AlB5N6 [P-6m2], at 2 GPa | HSE06@PBE | computed direct gap E_g,dir: 5.199 eV
HfSSe, two-dimensional (2D) nanosheet, +1.6% uniaxial strain along a shortest lattice vector | LDA | computed direct gap E_g,dir: 0.774 eV
CO2 [Fd-3m] | LDA | computed direct gap E_g,dir: 3.962 eV
La2YAl3O9 [P-3m1], -0.8% uniaxial strain along [11-20] | PBE0@PBE | computed direct gap E_g,dir: 5.918 eV
InGaS2, two-dimensional (2D) nanosheet, on the lattice of InGaSe2 | GGA-PBE | computed direct gap E_g,dir: 1.150 eV
GaAl2NP2 [Imm2] | LDA | computed direct gap E_g,dir: 0.506 eV
Ca3CdO4 [Cmmm], -1.5% uniaxial strain along [100], other dimensions held | HSE06@PBE | computed direct gap E_g,dir: 4.616 eV
Al3GaO6 [R3] | GGA-PBE | computed direct gap E_g,dir: 4.609 eV [experimental value: Al3GaO6 (alloy, R-3c): band gap = 7.88 eV (film, XPS energy-loss onset)]